DFT results

- MgCuO2 (P-6m2): DFT-PBEsol mean atomic volume 10.8 Å^3/atom
- HfZrTaN3 (P3m1), at 20 GPa: DFT-PBE unit cell dimension a 3.134 Å, unit-cell parameter c 15.28 Å, density 12.59 g/cc, average nearest-neighbour interatomic distance 2.197 Å, smallest first-neighbour distance of hafnium 2.197 Å, longest Hf–X distance (X = first-shell neighbor) 2.227 Å
- Ba2O6ScTa (Pmm2, #25): LAK calculated band-gap energy 2.08 eV; vs expt.: Ba2O6ScTa (Fm-3m): band gap 4.66 eV (powder, diffuse reflectance)
- O7Pb3Zr2 (I4/mmm, #139): DFT-PBEsol orientationally averaged effective hole mass (harmonic average) 0.528 m_e